Simulation summary

DSH gives CaZnTa2N2O4 (No. 121) a theoretical band gap of 2.51 eV.

hybrid DFT (HSE06) gives MgSnZn2Te4 (No. 82) (keeping the CdSnZn2Te4 lattice) a theoretical band gap of 1.27 eV.

DFT-LDA predicts that ordered Cs0.2K0.8H (No. 12) has a theoretical band gap of 2.53 eV.

DD-r²SCANH gives MgScNO (No. 51) a theoretical band gap of 4.08 eV.

DFT-LDA predicts that Zr3TiN4O2 (Amm2) has a theoretical band gap of 1.08 eV.

DFT (r2SCAN) predicts that Mg3PdGa2Al3 (No. 189) has a theoretical band gap of 0.00 eV.

HSEsol predicts that ZrSeH2 (No. 160) has a theoretical band gap of 0.76 eV.

PBE0+SOC predicts that GaAl6As5Bi2 (R3m) (remark: doubtful: the k-points may have missed a band edge, or a crossing of bands) has a theoretical band gap of 0.43 eV.

hybrid DFT (HSE06) predicts that HfMoGe (No. 62) (uniaxially strained by +1.5% along [010]) has a theoretical band gap of 0.00 eV.

AM05 gives MgTe (F-43m) (+2% uniaxial strain along [110]) a theoretical band gap of 2.38 eV. Measurements on unstrained MgTe (F-43m) find a band gap of 3.67 eV (2 K).

DD-RSH-CAM predicts that CsPdO6Br (No. 149) has a theoretical band gap of 5.01 eV.

optB86b-vdW gives In2Ga (No. 12) (keeping the In2Sn lattice) a theoretical band gap of 0.00 eV.

SOGGA11-X gives Al6N2PAs3 (No. 156) a theoretical band gap of 1.68 eV.

MS2 gives YAlN2 (P3m1) (+3% uniaxial strain along [1-100]) a theoretical band gap of 1.97 eV.

HSE06+D3 predicts that As2Se3 (No. 166) (biaxial ε_∥ = +1.2%, (0001) plane) has a theoretical band gap of 0.74 eV. In experiments on unstrained As2Se3 (amorphous), the optical gap is 1.76 eV (300 K, liquid quenched).

rVV10 predicts that PdPtNi2GeSi (No. 99) has a theoretical band gap of 0.00 eV.

DD-r²SCANH gives KAgZn3O4 (No. 8) (biaxial ε_∥ = +2.4%, (010) plane) a theoretical band gap of 2.30 eV.

DFT-LDA predicts that In3BAsSb3 (Pm) has a theoretical band gap of 0.00 eV.

hybrid DFT (HSE06) predicts that ordered Hg0.5Cd0.5Se0.25Te0.75 (No. 38) has a theoretical band gap of 0.43 eV.

optB88-vdW predicts that Fe3PtCo2 (No. 65) has a theoretical band gap of 0.00 eV.

hybrid DFT (HSE06) gives ScAgSSe (No. 8) (biaxial ε_∥ = -3%, (010) plane) a theoretical band gap of 1.65 eV.

DFT (r2SCAN) gives wolframite-type ZnWO4 (uniaxially strained by -1.2% along [001]) a theoretical band gap of 3.27 eV.

hybrid DFT (HSE06) predicts that ZrVNb2N4 (No. 25) has a theoretical band gap of 0.00 eV.

PBEsol+DMFT predicts that L12 VPt3 (uniaxially strained by +1.5% along [001]) has a theoretical band gap of 0.00 eV.